{"formula": "Mn2SiO4", "sg": "Pnma", "xc": "r²SCAN+D3", "remark": "D3 may have made this false", "mean atomic volume [Å3/atom]": 11.4, "measured": "volume = 11.62 Å³/atom (diffraction)"}
{"formula": "eulytine-type bismuth germanate", "xc": "MS2", "mean atomic volume [Å3/atom]": 15.3, "measured": "volume = 15.34 Å³/atom (diffraction)"}
{"formula": "TmPO4", "sg": "I41/amd", "xc": "SCAN", "mean atomic volume [Å3/atom]": 11.3, "measured": "volume = 11.62 Å³/atom (diffraction)"}
{"formula": "kesterite CZTS", "xc": "DFT (r2SCAN)", "mean atomic volume [Å3/atom]": 19.8, "measured": "volume = 20.02 Å³/atom (293 K, diffraction)"}
{"formula": "NaCl-type lithium bromide", "xc": "PET-OMATPES (a learned potential that was trained on r²SCAN), at its own relaxed structure and not DFT's", "mean atomic volume [Å3/atom]": 20.3, "measured": "volume = 20.81 Å³/atom (diffraction)"}
{"formula": "LiBa4Ta3O12", "sg": "P63mc", "xc": "DFT (LDA)", "mean atomic volume [Å3/atom]": 13.3, "measured": "volume = 13.91 Å³/atom (diffraction)"}
{"formula": "XA-type Fe2CoSi", "xc": "DFT (PBEsol)", "mean atomic volume [Å3/atom]": 10.6}
{"formula": "Th-Rh compound ThRh3", "sg": "Pm-3m", "xc": "r²SCAN+rVV10", "mean atomic volume [Å3/atom]": 17.1, "measured": "volume = 17.82 Å³/atom (diffraction)"}
{"formula": "osmium digermanide", "sg": "C2/m", "xc": "vdW-DF-cx", "mean atomic volume [Å3/atom]": 15.6}
{"formula": "beta-sodium disulfide", "xc": "HSE06+D3", "mean atomic volume [Å3/atom]": 20.4, "measured": "Na2S2 (R-3m): volume = 26.23 Å³/atom (diffraction)"}
{"formula": "tin arsenide (Sn4As3)", "sg": "R-3m", "xc": "DFT (LDA)", "mean atomic volume [Å3/atom]": 24.0, "measured": "volume = 24.76 Å³/atom (diffraction)"}
{"formula": "Nb-Rh compound NbRh3", "sg": "Pm-3m", "xc": "SCAN", "mean atomic volume [Å3/atom]": 14.3, "measured": "volume = 14.34 Å³/atom (diffraction)"}
{"formula": "zinc arsenide", "sg": "P42/nmc", "xc": "HSEsol", "mean atomic volume [Å3/atom]": 20.0, "measured": "volume = 20.33 Å³/atom (diffraction)"}
{"formula": "aluminum antimonide", "xc": "r²SCAN+D4", "mean atomic volume [Å3/atom]": 29.2, "measured": "volume = 28.86 Å³/atom (diffraction)"}
{"formula": "monoclinic MoO2", "sg": "P21/c", "xc": "DFT (PBEsol)", "mean atomic volume [Å3/atom]": 10.8, "measured": "volume = 10.83 Å³/atom (diffraction)"}
{"formula": "rock-salt LaTe", "sg": "Fm-3m", "xc": "vdW-DF-cx", "mean atomic volume [Å3/atom]": 32.9, "measured": "volume = 32.91 Å³/atom (diffraction)"}